Task: estimate the r²SCAN result for InCu2Sn4 [R-3m] (+2% biaxial strain in the (11-20) plane, other dimensions held).
Answer: density of states within about 0.2 eV of the Fermi level 0.382 states/eV per atom, energy relative to the unstrained cell 7.170 meV/atom and mean in-plane stress, positive in tension 2.389 GPa

Task: estimate the GGA-PBEsol result for Mo₇Au [#123].
Answer: density of states within about 0.2 eV of the Fermi level 0.862 states/eV per atom

Q: What does GGA-PBEsol give for IrCd₂ [#225]?
A: The density of states within about 0.2 eV of the Fermi level is 0.424 states/eV per atom, the mean Fermi velocity is 6.082 10⁵ m/s, the shear modulus (Hill average) is 24.64 GPa, the Young's modulus (Hill average) is 68.70 GPa, the elastic constant C11 is 141.1 GPa and the elastic constant C12 is 91.80 GPa.

Q: What does HSE give for fluorite-type cobalt disilicide [#225] (+2% biaxial strain in the (001) plane, other dimensions held)?
A: The density of states within about 0.2 eV of the Fermi level is 0.268 states/eV per atom, the mean Fermi velocity is 9.553 10⁵ m/s, the energy relative to the unstrained cell is 12.76 meV/atom and the mean in-plane stress, positive in tension is 7.898 GPa.

Q: What does GGA-PBEsol give for HfTi2Ag2NiAl3 [Amm2]?
A: The density of states within about 0.2 eV of the Fermi level is 0.660 states/eV per atom, the shear modulus (Hill average) is 50.64 GPa, the Young's modulus (Hill average) is 134.6 GPa, the Poisson's ratio (Hill average) is 0.328, the longitudinal speed of sound in a polycrystal is 5.223 km/s and the transverse speed of sound in a polycrystal is 2.640 km/s.

Task: estimate the GGA-PBEsol result for MnAs₂ [#58].
Answer: density of states within about 0.2 eV of the Fermi level 0.370 states/eV per atom, spin polarisation near the Fermi level -96.69 % and largest spin moment on one atom 1.048 μB

Task: estimate the rSCAN result for AgCuO₂ [#53].
Answer: density of states within about 0.2 eV of the Fermi level 0.481 states/eV per atom

Q: What does HISS give for Zn₃Al [#12] (+2% biaxial strain in the (010) plane, other dimensions held)?
A: The density of states within about 0.2 eV of the Fermi level is 0.255 states/eV per atom, the mean Fermi velocity is 15.02 10⁵ m/s and the mean in-plane stress, positive in tension is 3.110 GPa.

Q: What does r²SCAN give for NbAsP [P4/nmm] (on the lattice of HfAsP)?
A: The density of states within about 0.2 eV of the Fermi level is 0.395 states/eV per atom, the Drude plasma energy (mean over directions) is 4.393 eV, the Drude plasma energy (in the basal plane) is 4.975 eV, the Drude plasma energy (along c) is 2.900 eV, the resistivity times mean free path, ρλ (mean over directions) is 14.98 10⁻¹⁶ Ω m² and the resistivity times mean free path, ρλ (in the basal plane) is 11.89 10⁻¹⁶ Ω m².

Task: estimate the r²SCAN result for ZrTaTi₂ [#225].
Answer: density of states within about 0.2 eV of the Fermi level 1.992 states/eV per atom, mean Fermi velocity 2.868 10⁵ m/s, Drude plasma energy (mean over directions) 5.998 eV and resistivity times mean free path, ρλ (mean over directions) 5.293 10⁻¹⁶ Ω m²

Task: estimate the DFT-LDA result for CoPtGe₂Si₂ [#166].
Answer: density of states within about 0.2 eV of the Fermi level 0.245 states/eV per atom

Task: estimate the r²SCAN result for Hf₂Pd₃Ag [#99].
Answer: density of states within about 0.2 eV of the Fermi level 0.341 states/eV per atom

Task: estimate the r²SCAN result for Al₂In₂NAsSb₂ [#42].
Answer: density of states within about 0.2 eV of the Fermi level 0.069 states/eV per atom

Q: What does optB88-vdW give for LaNi₅Al₂ [#139]?
A: The density of states within about 0.2 eV of the Fermi level is 0.419 states/eV per atom.

Q: What does vdW-DF-cx give for Sc₃As₂S [#71] (-3% biaxial strain in the (100) plane, other dimensions held) (remark: doubtful: the average over energy may be far from the value at the Fermi level itself, and can even change the other way)?
A: The density of states within about 0.2 eV of the Fermi level is 0.290 states/eV per atom.

Q: What does LDA (VWN) give for TiCr₅ [#12] (-1.6% biaxial strain in the (010) plane)?
A: The density of states within about 0.2 eV of the Fermi level is 0.661 states/eV per atom.

Q: What does SCAN give for Ti₂NiAu [#99] (-1.2% biaxial strain in the (100) plane)?
A: The density of states within about 0.2 eV of the Fermi level is 0.761 states/eV per atom and the mean Fermi velocity is 2.877 10⁵ m/s.

Task: estimate the r²SCAN result for Ca3Ag2Cu [Cmmm].
Answer: density of states within about 0.2 eV of the Fermi level 0.728 states/eV per atom, Drude plasma energy (mean over directions) 6.222 eV and resistivity times mean free path, ρλ (mean over directions) 9.490 10⁻¹⁶ Ω m²

Q: What does mBEEF give for CaZr₂Ir₂ [#139] (+1.5% biaxial strain in the (001) plane)?
A: The density of states within about 0.2 eV of the Fermi level is 0.729 states/eV per atom, the energy relative to the unstrained cell is 5.289 meV/atom and the mean in-plane stress, positive in tension is 2.394 GPa.

Task: estimate the r²SCAN result for ZrTiVSi₆ [#8].
Answer: density of states within about 0.2 eV of the Fermi level 0.479 states/eV per atom

Task: estimate the BEEF-vdW result for L10 CoPt [#123].
Answer: density of states within about 0.2 eV of the Fermi level 1.131 states/eV per atom, mean Fermi velocity 3.736 10⁵ m/s, spin polarisation near the Fermi level -66.32 % and largest spin moment on one atom 1.939 μB
When CoPt (P4/mmm) is measured, the ordered moment is 1.7 μB (for Co, on a powder).

Task: estimate the HSE result for NbZr₂TiN₄ [#25].
Answer: density of states within about 0.2 eV of the Fermi level 0.330 states/eV per atom

Task: estimate the r²SCAN result for ordered Zr₀.₅Hf₀.₅N [#59].
Answer: density of states within about 0.2 eV of the Fermi level 0.300 states/eV per atom

Task: estimate the SCAN result for Pb₅Si₃ [#215].
Answer: density of states within about 0.2 eV of the Fermi level 0.132 states/eV per atom

Task: estimate the vdW-DF2 result for Ti₂W [#139] (+3% biaxial strain in the (001) plane).
Answer: density of states within about 0.2 eV of the Fermi level 1.953 states/eV per atom, mean Fermi velocity 2.317 10⁵ m/s, energy relative to the unstrained cell 12.07 meV/atom and mean in-plane stress, positive in tension 3.132 GPa

Task: estimate the HSEsol result for Y₂PtAg [#38].
Answer: density of states within about 0.2 eV of the Fermi level 0.500 states/eV per atom, mean Fermi velocity 5.404 10⁵ m/s, shear modulus (Hill average) 28.74 GPa, Young's modulus (Hill average) 77.97 GPa, Poisson's ratio (Hill average) 0.356 and longitudinal speed of sound in a polycrystal 3.825 km/s

Task: estimate the OFR2 result for dihafnium nitride [#166].
Answer: density of states within about 0.2 eV of the Fermi level 0.700 states/eV per atom and mean Fermi velocity 3.931 10⁵ m/s

Q: What does vdW-DF-cx give for ZrTa [P4/nmm] (on the lattice of ZrMo)?
A: The density of states within about 0.2 eV of the Fermi level is 1.267 states/eV per atom and the mean Fermi velocity is 4.350 10⁵ m/s.

Q: What does TASK give for VMoS4 [Amm2]?
A: The density of states within about 0.2 eV of the Fermi level is 0.410 states/eV per atom.

Q: What does HSE give for Ta₄NbW [#12] (-0.8% biaxial strain in the (010) plane)?
A: The density of states within about 0.2 eV of the Fermi level is 0.891 states/eV per atom, the energy relative to the unstrained cell is 2.219 meV/atom and the mean in-plane stress, positive in tension is -2.523 GPa.

Task: estimate the GGA-PBEsol result for antiperovskite Gd₃AlC (-1.2% biaxial strain in the (001) plane).
Answer: density of states within about 0.2 eV of the Fermi level 0.545 states/eV per atom, spin polarisation near the Fermi level -16.03 %, largest spin moment on one atom 6.931 μB, energy relative to the unstrained cell 3.676 meV/atom and mean in-plane stress, positive in tension -2.150 GPa

Task: estimate the DFT-LDA result for SrMgCu₂Si₂ [#164].
Answer: density of states within about 0.2 eV of the Fermi level 0.392 states/eV per atom